Calculated properties

- WSn₃S₃Se₅ in P3m1, #156: DFT-LDA theoretical band gap E_g 0.0 eV
- Zn₂GeSiP₄ in I-42m, #121, using the Zn₂GeSiAs₄ cell parameters: HSE06 hybrid DFT theoretical band gap E_g 0.8 eV
- InSbTe₃ in Cmc2₁, #36: rVV10 (remark: doubtful: the gap is so narrow that the bands may be crossed or inverted) theoretical band gap E_g 0.1 eV
- Cu₂SnBr₆ in R-3, #148, pressure: 8 GPa: HSE06+D3 theoretical band gap E_g 1.9 eV
- RuCuGa in P4/nmm, #129: HSE06 hybrid DFT theoretical band gap E_g 0.0 eV
- SnAs in C2/m, #12: HISS theoretical band gap E_g 0.7 eV
- RbMgAgTe₂ in I-4m2, #119, uniaxial [001] strain of +1%: QSGW theoretical band gap E_g 3.1 eV
- Ir₂CoNiGe₈ in I4/mmm, #139: HSE06 hybrid DFT theoretical band gap E_g 0.0 eV
- Ir₄PdPt₃ in I4/mmm, #139, using the Co₄PdPt₃ cell parameters: PBEsol+DMFT theoretical band gap E_g 0.0 eV
- BeZn₃S₃Se in R3m, #160: DD-RSH-CAM theoretical band gap E_g 4.1 eV
- Al₄BAs₃P₂ in R3m, #160: HSE06 hybrid DFT theoretical band gap E_g 1.3 eV
- Pb3CdSnS5 in R3m, -0.5% uniaxial strain along [0001]: RS-DDH theoretical band gap E_g 0.6 eV
- AgAlTe₂ in I-42d, #122: DFT-LDA theoretical band gap E_g 0.9 eV; vs expt.: band gap 2.2 eV (chalcopyrite)
- MgScS₂ in R-3m, #166: DFT-LDA theoretical band gap E_g 0.0 eV
- Mg₅S₃SeTe in Imm2, #44: revPBE0+SOC theoretical band gap E_g 3.2 eV
- ScInN2 in Pmma: HSE06 hybrid DFT theoretical band gap E_g 2.0 eV
- cubic perovskite CsTaO₃: r2SCAN meta-GGA theoretical band gap E_g 2.3 eV
- Si2CGe in P63mc, -1.5% biaxial strain in the (0001) plane: r2SCAN meta-GGA theoretical band gap E_g 0.0 eV
- ScAlGa in I4/mmm: rVV10 theoretical band gap E_g 0.0 eV
- TiSiO4 in I-4, +1.5% biaxial strain in the (001) plane: HSE06 hybrid DFT theoretical band gap E_g 5.8 eV
- Ag₂CdSnS₂Se₂ in Fmm2, #42: HSE06 hybrid DFT theoretical band gap E_g 1.0 eV
- GaAl₃N₄ in P-4m2, #115, (001) in-plane biaxial strain of -3.6%: DFT (PBEsol) theoretical band gap E_g 2.9 eV; vs expt.: Al0.75Ga0.25N (alloy, wurtzite, P63mc): band gap 5.25 eV (film, 300 K, deep-UV photoluminescence)
- Ru2Ni in P-3m1: HISS theoretical band gap E_g 0.0 eV
- BeAg₂GeTe₃Se in P1, #1, (001) in-plane biaxial strain of +3%: SCAN theoretical band gap E_g 0.6 eV
- SnSSe in Pmn2₁, #31: RS-DDH theoretical band gap E_g 1.5 eV; vs expt.: SnSSe (alloy, P-3m1): band gap 1.59 eV (nanostructure, diffuse reflectance)
- MgIn₂SeS₃ in P1, #1, uniaxial [100] strain of +2.4%: r2SCAN0+SOC theoretical band gap E_g 3.6 eV
- CaMgSi in F-43m, #216: HSE06 hybrid DFT theoretical band gap E_g 1.1 eV; vs expt.: CaMgSi (Pnma): band gap 0.26 eV (photoemission)
- ScNb₂Mo in Immm, #71: DFT (PBEsol) theoretical band gap E_g 0.0 eV
- MgZnCd₂Te₄ in Cm, #8: evGW0@PBEsol theoretical band gap E_g 1.9 eV
- TaVNbRu in Imma: DFT (PBEsol) theoretical band gap E_g 0.0 eV
- Sr₄Li₃AgAs₄ in Imm2, #44: HSE06 hybrid DFT theoretical band gap E_g 1.5 eV
- SrZnPd₄ in Cmmm, #65: HSE06 hybrid DFT theoretical band gap E_g 0.0 eV